{"compound": "Ca3AsI3", "space_group": "No. 221", "method": "GGA-PBEsol", "volumetric mass density [g cm⁻³]": 4.117, "average nearest-neighbour interatomic distance [Å]": 3.073, "cell length a [Å]": 6.147, "average of the 4 shortest interatomic distances from the I site [Å]": 3.073}
{"compound": "Co2N3", "space_group": "No. 164", "method": "GGA-PBEsol", "volumetric mass density [g cm⁻³]": 6.588, "average nearest-neighbour interatomic distance [Å]": 1.650, "cell length a [Å]": 2.748, "unit cell dimension c [Å]": 6.162, "average of the 6 shortest interatomic distances from the Co site [Å]": 2.016}
{"compound": "BaCaRu2O6", "space_group": "I-42m", "method": "GGA-PBE", "volumetric mass density [g cm⁻³]": 6.280, "average nearest-neighbour interatomic distance [Å]": 2.128, "cell length a [Å]": 5.583, "unit cell dimension c [Å]": 8.066, "average of the 8 shortest interatomic distances from the Ba site [Å]": 2.748}
{"compound": "Li8SnO6", "space_group": "R-3", "method": "GGA-PBEsol", "volumetric mass density [g cm⁻³]": 3.418, "average nearest-neighbour interatomic distance [Å]": 1.922, "cell length a [Å]": 5.457, "unit cell dimension c [Å]": 15.28, "average of the 6 shortest interatomic distances from the Sn site [Å]": 2.101, "observed": "a = 5.464, c = 15.267 Å (diffraction)"}
{"compound": "CsCl-type PdLi", "system": "+2% biaxial strain in the (001) plane", "method": "GGA-PBEsol", "volumetric mass density [g cm⁻³]": 7.194, "average nearest-neighbour interatomic distance [Å]": 2.572, "shortest Li–neighbor distance in the first coordination shell [Å]": 2.572, "longest Li–neighbour distance in the first coordination sphere [Å]": 2.572, "(001) out-of-plane strain [%]": -2.403}
{"compound": "MoPdGe2", "space_group": "P21", "method": "GGA-PBEsol", "volumetric mass density [g cm⁻³]": 9.539, "average nearest-neighbour interatomic distance [Å]": 2.527, "cell length a [Å]": 4.937, "b [Å]": 4.849, "unit cell dimension c [Å]": 5.058, "β (conventional cell) [°]": 91.88}
{"compound": "CdMg3S4", "space_group": "No. 156", "method": "GGA-PBE", "volumetric mass density [g cm⁻³]": 2.732, "average nearest-neighbour interatomic distance [Å]": 2.478, "cell length a [Å]": 4.081, "unit cell dimension c [Å]": 13.21, "average of the 4 shortest interatomic distances from the Mg site [Å]": 2.476}
{"compound": "FeMn2Ni", "space_group": "No. 10", "method": "GGA-PBEsol", "remark": "doubtful", "volumetric mass density [g cm⁻³]": 8.775, "average nearest-neighbour interatomic distance [Å]": 2.461, "cell length a [Å]": 4.268, "b [Å]": 2.470, "unit cell dimension c [Å]": 4.278, "β (conventional cell) [°]": 109.7}
{"compound": "Pb2SSe", "space_group": "No. 123", "method": "GGA-PBEsol", "volumetric mass density [g cm⁻³]": 8.050, "average nearest-neighbour interatomic distance [Å]": 3.002, "cell length a [Å]": 4.249, "unit cell dimension c [Å]": 6.004, "minimum pair distance r_min around Pb sites [Å]": 3.002}
{"compound": "TiMoAl4", "space_group": "No. 38", "method": "r2SCAN meta-GGA", "volumetric mass density [g cm⁻³]": 4.563, "average nearest-neighbour interatomic distance [Å]": 2.668, "cell length a [Å]": 3.927, "b [Å]": 3.861, "unit cell dimension c [Å]": 12.08, "average of the 12 shortest interatomic distances from the Mo site [Å]": 2.798}
{"compound": "Cd4S3Se", "space_group": "No. 156", "method": "GGA-PBEsol", "volumetric mass density [g cm⁻³]": 5.059, "average nearest-neighbour interatomic distance [Å]": 2.539, "cell length a [Å]": 4.171, "unit cell dimension c [Å]": 13.61, "average of the 4 shortest interatomic distances from the Cd site [Å]": 2.554}
{"compound": "NbMo3O8", "space_group": "Cmmm", "method": "GGA-PBEsol", "volumetric mass density [g cm⁻³]": 6.359, "average nearest-neighbour interatomic distance [Å]": 1.981, "cell length a [Å]": 6.921, "b [Å]": 6.926, "unit cell dimension c [Å]": 5.543, "average of the 6 shortest interatomic distances from the Mo site [Å]": 2.003}
{"compound": "VPtSi", "space_group": "No. 216", "method": "GGA-PBE", "volumetric mass density [g cm⁻³]": 9.198, "average nearest-neighbour interatomic distance [Å]": 2.524, "cell length a [Å]": 5.828, "average of the 8 shortest interatomic distances from the Pt site [Å]": 2.524}
{"compound": "SrSnHf2O6", "space_group": "No. 123", "method": "GGA-PBE", "volumetric mass density [g cm⁻³]": 7.724, "average nearest-neighbour interatomic distance [Å]": 2.238, "cell length a [Å]": 4.138, "unit cell dimension c [Å]": 8.280, "average of the 6 shortest interatomic distances from the Hf site [Å]": 2.069}
{"compound": "Zr3Si3N8", "space_group": "No. 174", "method": "GGA-PBEsol", "volumetric mass density [g cm⁻³]": 4.123, "average nearest-neighbour interatomic distance [Å]": 1.833, "cell length a [Å]": 8.335, "unit cell dimension c [Å]": 3.146, "average of the 4 shortest interatomic distances from the Zr site [Å]": 2.036}
{"compound": "Si5GeP8", "space_group": "No. 6", "method": "GGA-PBEsol", "volumetric mass density [g cm⁻³]": 2.753, "average nearest-neighbour interatomic distance [Å]": 2.237, "cell length a [Å]": 9.473, "b [Å]": 3.556, "unit cell dimension c [Å]": 9.483, "β (conventional cell) [°]": 119.5}